Crystal & Space group & Case & measured & Functional & Remark & top zone-centre optical mode [cm^-1] \\
\hline
rock-salt ScN & Fm$\bar{3}$m, No. 225 & - & ScN (Fm-3m): highest zone-centre phonon = 340.7 cm⁻¹ (film, spectroscopic ellipsometry) & PET-OMAD-S (machine-learned potential) & without LO-TO splitting & 340 \\
Sc2ReO5 & P4/n & - & - & MACE-MPA-0 (machine-learned potential) & without LO-TO splitting & 756 \\
intermetallic GaAl$_{2}$ & P$\bar{3}$m1, No. 164 & under uniaxial strain of +3% in the [0001] direction & - & DFT (PBE) & without LO-TO splitting & 233 \\
intermetallic Ag$_{6}$InSn & P4/mmm, No. 123 & - & - & MACE-MPA-0 (machine-learned potential) & without LO-TO splitting & 126 \\
Se1 Te5 Zn6 & P3m1, No. 156 & - & - & MACE-MPA-0 (machine-learned potential) & without LO-TO splitting & 203 \\
Mg2ZnO3 & P-3m1 & +1% biaxial strain in the (0001) plane & - & rigid-ion Morse (force field) & without LO-TO splitting & 702 \\
Bi2OSCl2 & P-4m2 & - & - & DFT (PBEsol) & without LO-TO splitting & 362 \\
trigonal Te & P3121 & - & highest zone-centre phonon = 141 cm⁻¹ (Raman at room temperature) & DFT-LDA & without LO-TO splitting & 125 \\
CsCaBr2I & Pmma & - & - & AM05 & without LO-TO splitting & 206 \\
As1 Ga1 In1 Sb1 & Pmm2, No. 25 & +2% [010] uniaxial strain, lateral dimensions fixed & - & DFT (PBE) & without LO-TO splitting & 209 \\
indium sulfide InS & I4/mcm, No. 140 & - & InS (Pnnm): highest zone-centre phonon = 317.6 cm⁻¹ (single crystal, 300 K, Raman scattering) & DFT (PBEsol) & without LO-TO splitting & 332 \\
rutile MnF$_{2}$ & P4$_{2}$/mnm, No. 136 & - & highest zone-centre phonon = 480.5 cm⁻¹ (rutile, antiferromagnetic, 5 K, Raman scattering) & MACE-MPA-0 (machine-learned potential) & without LO-TO splitting & 364 \\
intermetallic RbKAu$_{2}$ & Fm$\bar{3}$m, No. 225 & 3 GPa & - & MACE-MPA-0 (machine-learned potential) & without LO-TO splitting & 124 \\
Al3PAs2 & P3m1 & - & - & DFT (PBEsol) & without LO-TO splitting & 426 \\
gallium selenide GaSe & C2/m, No. 12 & - & GaSe (ε, P-6m2): highest zone-centre phonon = 308 cm⁻¹ (298 K, A1' mode, Raman) & DFT-LDA & doubtful: it relaxed to a cell whose proportions differ from the given one's by over 8%; without LO-TO splitting & 302 \\
Hg3 S1 Te2 & P3m1, No. 156 & under uniaxial strain of -0.75% in the [0001] direction & - & PBE+D3 & without LO-TO splitting & 235 \\